DFT results

When TaNbO5 [Pmn21] (under uniaxial strain of +2% in the [001] direction) is calculated with PBE, the lattice constant a is 3.821 Å, the lattice constant b is 3.936 Å, the lattice constant c is 13.32 Å, the density is 5.864 g/cm³, the mean distance to the nearest neighbour is 1.891 Å and the shortest distance from O to its first shell of neighbours is 1.802 Å.
We ran PBE on LaCuCoSn2 [P4/nmm] and found that its lattice constant a is 4.533 Å and its lattice constant c is 10.28 Å.
We ran r2SCAN on Ga5N2As3 [Imm2] (under 6 GPa) and found that its lattice constant a is 3.606 Å, its lattice constant b is 18.54 Å, its lattice constant c is 4.966 Å, its density is 6.017 g/cm³, its mean distance to the nearest neighbour is 2.116 Å and its shortest distance from N to its first shell of neighbours is 1.958 Å.
When AgAuCuSn [P3m1] is calculated with PBEsol, the lattice constant a is 3.025 Å, the lattice constant c is 8.830 Å, the density is 11.56 g/cm³ and the mean distance to the nearest neighbour is 2.728 Å.
When Ge5SiN8 [I-4] is calculated with PBEsol, the lattice constant a is 6.798 Å, the lattice constant c is 6.741 Å, the density is 5.365 g/cm³ and the mean distance to the nearest neighbour is 1.815 Å.
When GeSi2O6 [C2] ((001) biaxial strain, ε = +0.75%) is calculated with PBE, the lattice constant a is 8.873 Å, the lattice constant b is 5.043 Å, the lattice constant c is 5.558 Å, the density is 3.002 g/cm³, the mean distance to the nearest neighbour is 1.645 Å and the shortest distance from Si to its first shell of neighbours is 1.628 Å.
When Ta2WMo3C6 [Cm] (under uniaxial strain of +3% in the [001] direction) is calculated with PBE, the lattice constant a is 9.862 Å, the lattice constant b is 4.371 Å, the lattice constant c is 6.406 Å, the density is 11.51 g/cm³, the mean distance to the nearest neighbour is 2.143 Å and the shortest distance from Mo to its first shell of neighbours is 2.055 Å.
We ran r2SCAN on InGaPSb [Pmm2] and found that its lattice constant a is 4.205 Å, its lattice constant b is 4.265 Å, its lattice constant c is 6.063 Å, its density is 5.151 g/cm³ and its mean distance to the nearest neighbour is 2.530 Å.
When GaBAsSb [Pmm2] is calculated with PBE, the lattice constant a is 3.835 Å, the lattice constant b is 3.886 Å, the lattice constant c is 5.661 Å, the density is 5.457 g/cm³, the mean distance to the nearest neighbour is 2.310 Å and the shortest distance from As to its first shell of neighbours is 2.232 Å.
When Si5C3Ge2 [Imm2] is calculated with LDA, the lattice constant a is 3.101 Å, the lattice constant b is 3.601 Å, the lattice constant c is 25.42 Å, the density is 3.765 g/cm³, the mean distance to the nearest neighbour is 2.008 Å and the shortest distance from C to its first shell of neighbours is 1.851 Å.
When MnFePtNi [Pmmm] is calculated with PBE, the lattice constant a is 3.658 Å, the lattice constant b is 3.778 Å, the lattice constant c is 3.791 Å, the density is 11.55 g/cm³, the mean distance to the nearest neighbour is 2.630 Å and the shortest distance from Ni to its first shell of neighbours is 2.630 Å.
We ran r2SCAN on CsCl-type CsAu [Pm-3m] (under 2 GPa) and found that its lattice constant a is 4.129 Å, its density is 7.780 g/cm³, its mean distance to the nearest neighbour is 3.576 Å, its shortest distance from Au to its first shell of neighbours is 3.576 Å, its longest distance from Au to its first shell of neighbours is 3.576 Å and its change in volume is -10.26 %. As measured, CsAu (CsCl type, Pm-3m) at ambient pressure has a density of 7.065 g/cm³. As measured, CsAu (Pm-3m) at ambient pressure has a = 4.262 Å (diffraction).